Simulation summary

Formula, Symmetry, System, Method, Result, experiment
gallium(III) arsenate, Cmmm, "temperature: 300, grain: 20", Boltzmann equation in r2SCAN, "mean lattice thermal conductivity at 300 K by the Boltzmann equation in r2SCAN 30.20 W/(m K); lattice thermal conductivity in its worst direction at 300 K by the Boltzmann equation in r2SCAN 13.20 W/(m K); ratio of the best direction's lattice thermal conductivity to the worst's at 300 K by the Boltzmann equation in r2SCAN 3.11; mean width of the phonons, as a share of their frequency, at 300 K by the Boltzmann equation in r2SCAN 1.16 %; share of the lattice thermal conductivity that is tunnelling between modes at 300 K by the Boltzmann equation in r2SCAN 0.92 %; mean lattice thermal conductivity in r2SCAN at 300 K in grains of 20 nm 10.4 W/(m K)", -
Ga₄La₂CaAs₄O₂, P-3m1, temperature: 300, Boltzmann equation in r2SCAN, "mean lattice thermal conductivity at 300 K by the Boltzmann equation in r2SCAN 7.21 W/(m K); lattice thermal conductivity in r2SCAN at 300 K in the worst direction 4.60 W/(m K); ratio of the lattice thermal conductivity in r2SCAN at 300 K in the best direction to that in the worst 1.8; mean width of the phonons, as a share of their frequency, in r2SCAN at 300 K 1.2 %; share of the lattice thermal conductivity that is tunnelling between modes at 300 K by the Boltzmann equation in r2SCAN 2.58 %", -
Sn₃Co₄YSb₉, R3, temperature: 300, Boltzmann equation in r2SCAN+rVV10, "mean lattice thermal conductivity at 300 K by the Boltzmann equation in r2SCAN 0.84 W/(m K); lattice thermal conductivity in its worst direction at 300 K by the Boltzmann equation in r2SCAN 0.81 W/(m K); ratio of the best direction's lattice thermal conductivity to the worst's at 300 K by the Boltzmann equation in r2SCAN 1.06; mean width of the phonons, as a share of their frequency, at 300 K by the Boltzmann equation in r2SCAN 2.59 %; share of the lattice thermal conductivity that is tunnelling between modes at 300 K by the Boltzmann equation in r2SCAN 27.43 %", -
La₂Si₂As₂P₃H, P2₁, temperature: 300, Boltzmann equation in r2SCAN, "mean lattice thermal conductivity at 300 K by the Boltzmann equation in r2SCAN 5.10 W/(m K); lattice thermal conductivity in its worst direction at 300 K by the Boltzmann equation in r2SCAN 2.31 W/(m K); ratio of the best direction's lattice thermal conductivity to the worst's at 300 K by the Boltzmann equation in r2SCAN 3.33; mean width of the phonons, as a share of their frequency, at 300 K by the Boltzmann equation in r2SCAN 0.92 %; share of the lattice thermal conductivity that is tunnelling between modes at 300 K by the Boltzmann equation in r2SCAN 3.70 %", -
Zn₄SbAsI₂, I-42m, temperature: 300, Boltzmann equation in r2SCAN+rVV10, "mean lattice thermal conductivity at 300 K by the Boltzmann equation in r2SCAN 1.94 W/(m K); lattice thermal conductivity in its worst direction at 300 K by the Boltzmann equation in r2SCAN 1.29 W/(m K); ratio of the best direction's lattice thermal conductivity to the worst's at 300 K by the Boltzmann equation in r2SCAN 1.76; mean width of the phonons, as a share of their frequency, at 300 K by the Boltzmann equation in r2SCAN 4.24 %; share of the lattice thermal conductivity that is tunnelling between modes at 300 K by the Boltzmann equation in r2SCAN 7.21 %", -
AlGaTe₂, R3m, temperature: 300, Boltzmann equation in r2SCAN+rVV10, "mean lattice thermal conductivity at 300 K by the Boltzmann equation in r2SCAN 13.14 W/(m K); lattice thermal conductivity in its worst direction at 300 K by the Boltzmann equation in r2SCAN 1.68 W/(m K); ratio of the best direction's lattice thermal conductivity to the worst's at 300 K by the Boltzmann equation in r2SCAN 11.22; mean width of the phonons, as a share of their frequency, at 300 K by the Boltzmann equation in r2SCAN 0.82 %; share of the lattice thermal conductivity that is tunnelling between modes at 300 K by the Boltzmann equation in r2SCAN 0.15 %", -
beta-cristobalite-type germanium(IV) oxide, I-42d, temperature: 300, Boltzmann equation in r2SCAN, "mean lattice thermal conductivity at 300 K by the Boltzmann equation in r2SCAN 10.64 W/(m K); lattice thermal conductivity in r2SCAN at 300 K in the worst direction 8.00 W/(m K); ratio of the best direction's lattice thermal conductivity to the worst's at 300 K by the Boltzmann equation in r2SCAN 1.50; mean width of the phonons, as a share of their frequency, at 300 K by the Boltzmann equation in r2SCAN 1.60 %; share of the lattice thermal conductivity that is tunnelling between modes at 300 K by the Boltzmann equation in r2SCAN 1.83 %", "GeO2 (P42/mnm): thermal conductivity = 52.9 W/(m K) (film, 1100 nm, along c, 300 K, time-domain thermoreflectance)"
MgSi₉C₉, P3m1, temperature: 300, Boltzmann equation in r2SCAN, "mean lattice thermal conductivity at 300 K by the Boltzmann equation in r2SCAN 110.13 W/(m K); lattice thermal conductivity in its worst direction at 300 K by the Boltzmann equation in r2SCAN 51.16 W/(m K); ratio of the best direction's lattice thermal conductivity to the worst's at 300 K by the Boltzmann equation in r2SCAN 2.73; mean width of the phonons, as a share of their frequency, at 300 K by the Boltzmann equation in r2SCAN 0.23 %; share of the lattice thermal conductivity that is tunnelling between modes at 300 K by the Boltzmann equation in r2SCAN 0.21 %", -
CeLa₂CaN₄, C2/m, temperature: 300, Boltzmann equation in r2SCAN, "mean lattice thermal conductivity at 300 K by the Boltzmann equation in r2SCAN 2.36 W/(m K); lattice thermal conductivity in its worst direction at 300 K by the Boltzmann equation in r2SCAN 1.99 W/(m K); ratio of the best direction's lattice thermal conductivity to the worst's at 300 K by the Boltzmann equation in r2SCAN 1.47; mean width of the phonons, as a share of their frequency, at 300 K by the Boltzmann equation in r2SCAN 6.51 %; share of the lattice thermal conductivity that is tunnelling between modes at 300 K by the Boltzmann equation in r2SCAN 20.72 %", -
digallium pentatelluride, C2/m, temperature: 300, Boltzmann equation in r2SCAN+rVV10, "mean lattice thermal conductivity at 300 K by the Boltzmann equation in r2SCAN 2.84 W/(m K); lattice thermal conductivity in its worst direction at 300 K by the Boltzmann equation in r2SCAN 0.81 W/(m K); ratio of the best direction's lattice thermal conductivity to the worst's at 300 K by the Boltzmann equation in r2SCAN 7.59; mean width of the phonons, as a share of their frequency, at 300 K by the Boltzmann equation in r2SCAN 2.05 %; share of the lattice thermal conductivity that is tunnelling between modes at 300 K by the Boltzmann equation in r2SCAN 2.01 %", -
zinc-blende CdSe, F-43m, temperature: 300, Boltzmann equation in r2SCAN, "mean lattice thermal conductivity at 300 K by the Boltzmann equation in r2SCAN 8.25 W/(m K); lattice thermal conductivity in its worst direction at 300 K by the Boltzmann equation in r2SCAN 8.25 W/(m K); ratio of the best direction's lattice thermal conductivity to the worst's at 300 K by the Boltzmann equation in r2SCAN 1.00; mean width of the phonons, as a share of their frequency, in r2SCAN at 300 K 2.8 %; share of the lattice thermal conductivity that is tunnelling between modes at 300 K by the Boltzmann equation in r2SCAN 1.75 %", CdSe (P63mc): thermal conductivity = 9 W/(m K) (295 K)
spinel magnesium gallium oxide, -, temperature: 300, Boltzmann equation in r2SCAN, "mean lattice thermal conductivity at 300 K by the Boltzmann equation in r2SCAN 22.45 W/(m K); lattice thermal conductivity in r2SCAN at 300 K in the worst direction 22.5 W/(m K); ratio of the best direction's lattice thermal conductivity to the worst's at 300 K by the Boltzmann equation in r2SCAN 1.00; mean width of the phonons, as a share of their frequency, at 300 K by the Boltzmann equation in r2SCAN 1.43 %; share of the lattice thermal conductivity that is tunnelling between modes at 300 K by the Boltzmann equation in r2SCAN 3.55 %", "thermal conductivity = 16.26 W/(m K) (spinel, single crystal, 298 K)"
Ga₅AuTe₈, P-42m, temperature: 300, Boltzmann equation in r2SCAN+rVV10, "mean lattice thermal conductivity at 300 K by the Boltzmann equation in r2SCAN 1.40 W/(m K); mean width of the phonons, as a share of their frequency, at 300 K by the Boltzmann equation in r2SCAN 2.15 %; share of the lattice thermal conductivity that is tunnelling between modes at 300 K by the Boltzmann equation in r2SCAN 8.22 %", -
BiSr₂I, R-3m, temperature: 300, Boltzmann equation in r2SCAN+rVV10, "mean lattice thermal conductivity at 300 K by the Boltzmann equation in r2SCAN 1.05 W/(m K); lattice thermal conductivity in its worst direction at 300 K by the Boltzmann equation in r2SCAN 0.87 W/(m K); ratio of the best direction's lattice thermal conductivity to the worst's at 300 K by the Boltzmann equation in r2SCAN 1.32; mean width of the phonons, as a share of their frequency, at 300 K by the Boltzmann equation in r2SCAN 3.49 %; share of the lattice thermal conductivity that is tunnelling between modes at 300 K by the Boltzmann equation in r2SCAN 5.79 %", -
Be₁₀O₇N₂, R3m, "temperature: 300, grain: 20", Boltzmann equation in r2SCAN, "mean lattice thermal conductivity at 300 K by the Boltzmann equation in r2SCAN 113.21 W/(m K); lattice thermal conductivity in its worst direction at 300 K by the Boltzmann equation in r2SCAN 57.63 W/(m K); ratio of the best direction's lattice thermal conductivity to the worst's at 300 K by the Boltzmann equation in r2SCAN 2.45; mean width of the phonons, as a share of their frequency, at 300 K by the Boltzmann equation in r2SCAN 0.35 %; share of the lattice thermal conductivity that is tunnelling between modes at 300 K by the Boltzmann equation in r2SCAN 0.58 %; mean lattice thermal conductivity in r2SCAN at 300 K in grains of 20 nm 29.7 W/(m K)", -
calcite-type AlBO3, R-3c, temperature: 300, Boltzmann equation in r2SCAN, "mean lattice thermal conductivity at 300 K by the Boltzmann equation in r2SCAN 44.30 W/(m K); lattice thermal conductivity in r2SCAN at 300 K in the worst direction 42.5 W/(m K); ratio of the best direction's lattice thermal conductivity to the worst's at 300 K by the Boltzmann equation in r2SCAN 1.06; mean width of the phonons, as a share of their frequency, at 300 K by the Boltzmann equation in r2SCAN 0.55 %; share of the lattice thermal conductivity that is tunnelling between modes at 300 K by the Boltzmann equation in r2SCAN 1.04 %", -